PBEsol gives V5Ta in C2/m, No. 12 a volume per atom of 14 Å^3/atom.
HSE06 gives marcasite-type ruthenium diantimonide a volume per atom of 21 Å^3/atom. As measured, it has a volume of 21.05 Å³/atom (diffraction).
AM05 predicts that Pt3Cd in Pm-3m has a volume per atom of 16 Å^3/atom.
r²SCAN+SOC predicts that V3MoTi4C4 in R3m, No. 160 has a volume per atom of 12 Å^3/atom.
PBEsol gives ZrGe2O6 in Cm, No. 8 a volume per atom of 11 Å^3/atom.
PET-OMat-S (machine-learned potential) gives Pb3SnSSe3 in Pmm2, No. 25 a volume per atom of 29 Å^3/atom.
LDA predicts that AgBiOSe in P4/nmm (-3% biaxial strain in the (110) plane) has a volume per atom of 18 Å^3/atom.
r2SCAN gives CuScS2 in R-3m, No. 166 a volume per atom of 22 Å^3/atom. As measured, CuScS2 (P3m1) has a volume of 18.40 Å³/atom (diffraction).
r2SCAN predicts that Al5As4Sb in I-4m2 has a volume per atom of 24 Å^3/atom.
rVV10 predicts that BN in F-43m has a volume per atom of 6 Å^3/atom. Measurements on it find a volume of 5.91 Å³/atom (diffraction).
PET-OMAD-S+D3(BJ) (machine-learned potential) gives Zn3Cd2MgSe6 in Pmm2, No. 25 a volume per atom of 24 Å^3/atom.
r2SCAN predicts that Ta2Co in I4/mcm (-2% biaxial strain in the (110) plane) has a volume per atom of 15 Å^3/atom. Experimentally, unstrained Ta2Co (I4/mcm) has a volume of 15.49 Å³/atom (diffraction).
r2SCAN predicts that CuAl2-type In2Cu has a volume per atom of 20 Å^3/atom.
PBEsol gives Al3PAs2 in P3m1 a volume per atom of 22 Å^3/atom.
r2SCAN gives Ga2Ir2YMg in P-3m1, No. 164 (+2% biaxial strain in the (0001) plane) a volume per atom of 18 Å^3/atom.
r2SCAN gives Au4Pd4Ge in I4/mmm, No. 139 a volume per atom of 16 Å^3/atom.